Calculated properties

Task: estimate the r²SCAN result for the Y-Ru-Fe-Zn compound Y2RuFeZn (space group Imm2) (remark: without LO-TO splitting).
Answer: ω_max(Γ) 213 cm⁻¹

Task: estimate the PBEsol result for the Mg-Au-Sn compound Mg2AuSn (space group P4/mmm) (remark: without LO-TO splitting).
Answer: ω_max(Γ) 245 cm⁻¹

Task: estimate the r²SCAN result for aluminum niobate (space group Pnc2) (remark: without LO-TO splitting).
Answer: ω_max(Γ) 883 cm⁻¹

Q: What does HSE06 give for Cu2Al3 (space group P-3m1) (+3.6% shear strain between [11-20] and [0001]) (remark: without LO-TO splitting)?
A: The ω_max(Γ) is 348 cm⁻¹.

Task: estimate the PBEsol result for K3SbSe3 (space group R3m) (on the lattice of K3SbTe3) (remark: without LO-TO splitting).
Answer: ω_max(Γ) 209 cm⁻¹

Q: What does HSE06 give for the lanthanum cadmium silicide LaCdSi2 (space group P-3m1) (remark: without LO-TO splitting)?
A: The ω_max(Γ) is 292 cm⁻¹.

Task: estimate the LDA result for MgTlO6I (space group P312) (at 12 GPa) (remark: without LO-TO splitting).
Answer: ω_max(Γ) 756 cm⁻¹

Q: What does PBEsol give for ZrNiCuSi2 (space group I-4m2) (+2.4% uniaxial strain along [100], other dimensions held) (remark: without LO-TO splitting)?
A: The ω_max(Γ) is 495 cm⁻¹.

Task: estimate the MACE-MPA-0+D3(BJ) (machine-learned potential) result for NaFeO6Br (space group P312) (on the lattice of NaFeO6I) (remark: without LO-TO splitting).
Answer: ω_max(Γ) 598 cm⁻¹

Q: What does HSE06 give for Ga3InP3Sb (space group Amm2) (remark: without LO-TO splitting)?
A: The ω_max(Γ) is 353 cm⁻¹.

Q: What does optPBE-vdW give for L21 MnPd2Sn (remark: without LO-TO splitting)?
A: The ω_max(Γ) is 166 cm⁻¹.

Q: What does BEEF-vdW give for the Li-Sn compound Li3Sn (space group Fm-3m) (at 3 GPa) (remark: doubtful: the result may have an error that comes from the set-up or the analysis; without LO-TO splitting)?
A: The ω_max(Γ) is 475 cm⁻¹.

Measurements on unstrained Y2O3 (Ia-3) find a highest zone-centre phonon of 592 cm⁻¹ (powder, Raman).
Task: estimate the PBEsol result for monoclinic yttrium oxide (space group C2/m) (+2.25% shear strain between [100] and [010]) (remark: without LO-TO splitting).
Answer: ω_max(Γ) 605 cm⁻¹

Q: What does PBEsol give for Ba5Se4Te (space group I4/m) (on the lattice of Sr5Se4Te) (remark: without LO-TO splitting)?
A: The ω_max(Γ) is 180 cm⁻¹.

Task: estimate the PBEsol result for In3Ga2As4Bi (space group R3m) (remark: without LO-TO splitting).
Answer: ω_max(Γ) 239 cm⁻¹

Q: What does HSE06 give for TaIr (space group Cmmm) (on the lattice of VIr) (remark: without LO-TO splitting)?
A: The ω_max(Γ) is 281 cm⁻¹.

Task: estimate the HSE06 result for CuGeSbTe (space group R3m) (remark: without LO-TO splitting).
Answer: ω_max(Γ) 253 cm⁻¹

Task: estimate the HSE06+D3(BJ) result for Zn2SiGeSe6 (space group R3) (-0.75% uniaxial strain along [0001]) (remark: without LO-TO splitting).
Answer: ω_max(Γ) 382 cm⁻¹

Q: What does PET-OMat-S (machine-learned potential) give for the Nb-Ru-Pt compound NbRu2Pt (space group P4/mmm) (+3.38% shear strain between [100] and [001]) (remark: without LO-TO splitting)?
A: The ω_max(Γ) is 211 cm⁻¹.

Task: estimate the PBEsol result for KBe2BO3F2 (space group R32) (remark: without LO-TO splitting).
Answer: ω_max(Γ) 1301 cm⁻¹

Task: estimate the PET-OMAD-S (machine-learned potential) result for the Sr-Zr-Pd compound SrZrPd2 (space group P4/mmm) (remark: without LO-TO splitting).
Answer: ω_max(Γ) 175 cm⁻¹

Q: What does PBEsol give for vanadium aluminum carbide MAX phase (space group P6_3/mmc) (-1% biaxial strain in the (11-20) plane) (remark: without LO-TO splitting)?
A: The ω_max(Γ) is 740 cm⁻¹.

Q: What does r2SCAN+D3(BJ) give for Pt3SSe3Te2 (space group P3m1) (remark: without LO-TO splitting)?
A: The ω_max(Γ) is 302 cm⁻¹.

Q: What does HSE06 give for Pb5HgSe3Te3 (space group P3m1) (remark: without LO-TO splitting)?
A: The ω_max(Γ) is 139 cm⁻¹.